Mg4TiN4 (P-43m) by PBE -> direction-averaged hole mass m_h (harmonic mean) 1.167 mₑ
Pd (palladium) (Fd-3m) by MEAM (force field) -> volume per atom 16.1 Å³/atom; vs expt.: Pd (Fm-3m): volume = 14.75 Å³/atom (diffraction)
Cd3S2Se (P3m1) by PET-MAD-S 1.6+D3(BJ) (machine-learned potential) -> minimum optical phonon frequency ω_min at the Γ point (imaginary modes negative) 31.15 cm^-1
MoMnNi2 (P4/mmm) by PBE (remark: not the ground state) -> theoretical density 8.798 g/cm^3, mean NN distance 2.574 Å, lattice parameter along the a axis 2.630 Å, unit-cell parameter c 7.322 Å, average Mn-site bond length (12 nearest neighbors) 2.580 Å